{"compound": "Co", "space_group": "Fd-3m, No. 227", "method": "LDA", "remark": "without LO-TO splitting", "highest-frequency Γ mode without LO–TO splitting [cm-1]": 496}
{"compound": "ordered Cd0.5Zn0.5O", "space_group": "P-4m2, No. 115", "method": "GGA-PBEsol", "remark": "without LO-TO splitting", "highest-frequency Γ mode without LO–TO splitting [cm-1]": 495}
{"compound": "SnHgS2", "space_group": "P-4m2, No. 115", "method": "PET-OMat-S (machine-learned potential)", "remark": "without LO-TO splitting", "highest-frequency Γ mode without LO–TO splitting [cm-1]": 208}
{"compound": "Zn3Se2Te", "space_group": "Imm2", "method": "LDA", "remark": "without LO-TO splitting", "highest-frequency Γ mode without LO–TO splitting [cm-1]": 230}
{"compound": "BiSbSe2Te", "system": "sheet, ε_biax = -1% in plane", "method": "r²SCAN", "remark": "without LO-TO splitting", "highest-frequency Γ mode without LO–TO splitting [cm-1]": 193}
{"compound": "Ca6SiGeO2", "space_group": "Imm2", "method": "MACE-MPA-0 (machine-learned potential)", "remark": "without LO-TO splitting", "highest-frequency Γ mode without LO–TO splitting [cm-1]": 343}
{"compound": "D022 TiAl3", "system": "under an applied pressure of 6 GPa", "method": "EAM (force field)", "remark": "doubtful: it relaxed to a cell whose proportions differ from the given one's by over 8%; without LO-TO splitting", "highest-frequency Γ mode without LO–TO splitting [cm-1]": 427}
{"compound": "KCd4P3", "space_group": "R-3m, No. 166", "system": "-3% equibiaxial strain in (0001)", "method": "GGA-PBEsol", "remark": "without LO-TO splitting", "highest-frequency Γ mode without LO–TO splitting [cm-1]": 297}
{"compound": "CaPb3", "space_group": "Pm-3m, No. 221", "method": "r²SCAN", "remark": "without LO-TO splitting", "highest-frequency Γ mode without LO–TO splitting [cm-1]": 150}
{"compound": "rock-salt CaO", "space_group": "Fm-3m", "system": "at 0.5 GPa", "method": "GGA-PBE", "remark": "without LO-TO splitting", "highest-frequency Γ mode without LO–TO splitting [cm-1]": 259, "measured": "CaO (Fm-3m) at ambient pressure: highest zone-centre phonon = 311 cm⁻¹"}
{"compound": "MoSe2", "system": "sheet, uniaxially strained in-plane by +2.4%, normal to a shortest lattice vector", "method": "LDA", "remark": "without LO-TO splitting", "highest-frequency Γ mode without LO–TO splitting [cm-1]": 356}
{"compound": "ThO2", "space_group": "Fm-3m, No. 225", "system": "(001) biaxial strain, ε∥ = +2%, ε⊥ = 0", "method": "GGA-PBEsol", "remark": "without LO-TO splitting", "highest-frequency Γ mode without LO–TO splitting [cm-1]": 442, "measured": "unstrained ThO2 (Fm-3m): highest zone-centre phonon = 465.7 cm⁻¹ (Raman)"}